First-principles data

Be2SiO4 (beryllium silicate) (I-42d, tetragonal) | DD-r2SCANH | theoretical energy band gap: 10.2 eV; vs observed: Be2SiO4 (R-3): band gap 8.5 eV (single crystal, 300 K, estimate from VUV reflection and luminescence excitation spectra)
InHf2O4N (Cmcm, orthorhombic) | HSE06 | theoretical energy band gap: 4.3 eV
BaSrInSbO6 (R3, rhombohedral) | HSE06 | theoretical energy band gap: 3.2 eV
SrZn(CN2)2 (Ccce, orthorhombic) | r2SCANh | theoretical energy band gap: 4.8 eV
InGa2Ta3N8 (R-3m, rhombohedral) | r2SCANh | theoretical energy band gap: 0.6 eV
YHfOF5 (Pmc21, orthorhombic) | DD-r2SCANH with spin-orbit coupling | theoretical energy band gap: 8.5 eV
bixbyite yttrium(III) oxide | HSE06 | theoretical energy band gap: 5.7 eV; vs observed: band gap 5.6 eV (cubic)
CdGa2SiAs4 (I-42m, tetragonal) | HSE06 | theoretical energy band gap: 1.2 eV
SnP2O7 (P21/c) | HSE06 | theoretical energy band gap: 6.3 eV
Sc2Ti3O9 (Cc, monoclinic) | r2SCAN | theoretical energy band gap: 3.3 eV
FeTi3Nb2O12 (Pmna, orthorhombic) | r2SCAN+U | theoretical energy band gap: 1.1 eV
GeSe (germanium monoselenide) (R-3m, rhombohedral) | r2SCAN+rVV10 | theoretical energy band gap: 0.0 eV; vs observed: GeSe (orthorhombic, Pnma): band gap 1.16 eV